First-principles data

GGA-PBE run on AuBiSe2 [P3m1], at 4 GPa finished: atomic volume = 27.8 Å³/atom
GGA-PBE run on FeBC [P63mc], +0.5% biaxial strain in the (11-20) plane finished: atomic volume = 8.1 Å³/atom
PET-MAD-S 1.6 (machine-learned potential) run on Cs3Cl2Br [Immm], -3.6% uniaxial strain along [100] finished: atomic volume = 44.1 Å³/atom
MACE-MPA-0 (machine-learned potential) run on ordered SrZr0.5Ti0.5O3 [P4/mbm] finished: atomic volume = 13.3 Å³/atom
GGA-PBE run on CsBiO2 [P4mm] finished: atomic volume = 25.5 Å³/atom
Stillinger-Weber (force field) run on zinc-blende HgSe [F-43m], +2.4% biaxial strain in the (111) plane finished: atomic volume = 28.9 Å³/atom [expt.: unstrained HgSe (F-43m): volume = 27.98 Å³/atom (diffraction)]
rVV10 run on TaW3Se4Te4 [P3m1] finished: atomic volume = 24.3 Å³/atom
PET-OMAD-S (machine-learned potential) run on Ga2Al4As3Sb3 [Cm], +1.5% biaxial strain in the (100) plane finished: atomic volume = 26.1 Å³/atom
PET-OMAD-S (machine-learned potential) run on Ba2Pd7Hg3O14 [C2/m], -1.2% uniaxial strain along [001] finished: atomic volume = 13.8 Å³/atom [expt.: unstrained Ba2Pd7Hg3O14 (C2/m): volume = 13.79 Å³/atom (diffraction)]
r2SCAN+D3(BJ) run on AsTe [F-43m] finished: atomic volume = 35.0 Å³/atom
GGA-PBE run on SnGe2Se3 [C2/m], at 1.5 GPa finished: atomic volume = 23.8 Å³/atom
DFT-LDA run on TiMo2ReTe8 [P-6m2] finished: atomic volume = 24.0 Å³/atom
SevenNet-l3i5 (machine-learned potential) run on Pb4S3Se [P2/c] finished: atomic volume = 27.8 Å³/atom
PET-OMat-S (machine-learned potential) run on CSi5N8 [I-4], -1.5% uniaxial strain along [001] finished: atomic volume = 9.0 Å³/atom
GGA-PBEsol run on Ge5SiN8 [I-4], -0.5% biaxial strain in the (001) plane finished: atomic volume = 11.1 Å³/atom
PET-OMAD-S (machine-learned potential) run on NaW7 [P-4m2], -1.5% biaxial strain in the (110) plane finished: atomic volume = 15.8 Å³/atom
PET-OMat-S (machine-learned potential) run on diamond cubic silicon [Fd-3m] finished: atomic volume = 20.4 Å³/atom [expt.: volume = 20.02 Å³/atom (diffraction)]
SevenNet-l3i5 (machine-learned potential) run on BaFe2P2O8 [P-1], +2.4% uniaxial strain along [010] finished: atomic volume = 13.1 Å³/atom
PET-MAD-S 1.6 (machine-learned potential) run on Ta2WGe6 [C222] finished: atomic volume = 15.6 Å³/atom
revPBE run on HfZrNbN3 [P21/m] finished: atomic volume = 11.8 Å³/atom
revPBE run on Si4Ge3C [P-43m] finished: atomic volume = 18.9 Å³/atom
GGA-PBEsol run on L12 Ni3Fe [Pm-3m] finished: atomic volume = 10.6 Å³/atom [expt.: volume = 11.14 Å³/atom (diffraction)]
PET-OMat-S (machine-learned potential) run on post-perovskite calcium iridate, at 8 GPa finished: atomic volume = 11.1 Å³/atom [expt.: CaIrO3 (Cmcm) at ambient pressure: volume = 11.31 Å³/atom (205 K, diffraction)]
GFN1-xTB (tight binding) run on TiC [P63/mmc], -1% biaxial strain in the (10-10) plane finished: atomic volume = 11.5 Å³/atom [expt.: unstrained TiC (Fm-3m): volume = 10.13 Å³/atom (diffraction)]